Calculated properties

| crystal | space group | case | experiment | method | remark | atomic volume [Å3/atom] |
|---|---|---|---|---|---|---|
| MgPbF4 | Pmn2_1, orthorhombic | - | - | LDA | - | 12.3 |
| cubic barium titanium oxide | - | +0.8% biaxial strain in the (001) plane | unstrained BaTiO3 (Pm-3m): volume 12.89 Å³/atom (diffraction) | PBEsol | - | 12.8 |
| W2MoReS8 | Imm2, orthorhombic | -2.4% uniaxial strain along [100] | - | optB88-vdW | - | 18.2 |
| ZrSiO4 (zirconium orthosilicate) | F-43m, cubic | - | ZrSiO4 (I41/amd): volume 10.95 Å³/atom (diffraction) | rigid-ion Morse (force field) | - | 24.4 |
| CdCoO3 | P4/mmm, tetragonal | started as P4/mmm | - | SevenNet-l3i5 (machine-learned potential) | doubtful: it relaxed to a cell whose proportions differ from the given one's by over 8% | 10.7 |
| SnSSe | R3m, rhombohedral | - | - | LDA | doubtful: it relaxed to a cell whose proportions differ from the given one's by over 8% | 21.8 |
| Pb5ZrMn4O15 | Pmm2, orthorhombic | - | - | PBE+U | - | 13.2 |
| ordered W0.5Mo0.5N | Imm2, orthorhombic | - | - | PET-OMat-S (machine-learned potential) | - | 10.3 |
| ordered Cd0.5Zn0.5Se0.5Te0.5 | P3m1, trigonal | -1.5% biaxial strain in the (10-10) plane | - | PBE | - | 29.0 |
| ordered CuTe0.5Se0.5 | P3m1, trigonal | - | - | LDA | - | 20.3 |
| Hf2ZrMoN4 | P3m1, trigonal | at 5 GPa | - | MACE-MPA-0 (machine-learned potential) | - | 11.6 |
| Ru (ruthenium metal) | - | - | volume 13.55 Å³/atom (diffraction) | GFN1-xTB (tight binding) | - | 14.1 |
| ordered Hg0.5Zn0.5S | P3m1, trigonal | - | - | PBEsol | - | 22.2 |
| MgI2 | R-3m | -1.6% biaxial strain in the (0001) plane | unstrained MgI2 (P-3m1): volume 34.18 Å³/atom (150 K, diffraction) | PBE+D3(BJ) | - | 32.8 |
| Fe2ScIn3S8 | R-3m | +0.75% biaxial strain in the (0001) plane | - | SevenNet-l3i5 (machine-learned potential) | - | 21.6 |
| ordered Si0.5Ge0.25Sn0.25 | R3m, rhombohedral | -0.5% uniaxial strain along [0001] | - | PBE | - | 24.8 |
| Ca2Ni7P4 | Pmn21 | - | volume 13.61 Å³/atom (diffraction) | PBE | - | 13.5 |
| ordered BaI0.25Cl1.75 | Pm, monoclinic | - | - | PBE+D3(BJ) | - | 30.3 |
| TiO2-II | Pbcn | +1.2% biaxial strain in the (010) plane | unstrained TiO2 (P42/mnm): volume 10.38 Å³/atom (diffraction) | Buckingham (force field) | - | 10.1 |
| Si3CGe2 | P3m1, trigonal | -3% biaxial strain in the (0001) plane | - | GFN1-xTB (tight binding) | - | 18.1 |
| ZrW2MoN4 | P2/m, monoclinic | -1% biaxial strain in the (001) plane | - | PET-OMAD-S (machine-learned potential) | - | 10.2 |
| B2 rhodium aluminide | Pm-3m, cubic | at 10 GPa | - | PBEsol | - | 12.6 |
| Nb | Im-3m | - | volume 18.07 Å³/atom (diffraction) | revPBE | - | 18.4 |
| Ba2MnVSb4 | I-4m2, tetragonal | +3% biaxial strain in the (001) plane | - | PBEsol | not the ground state | 29.3 |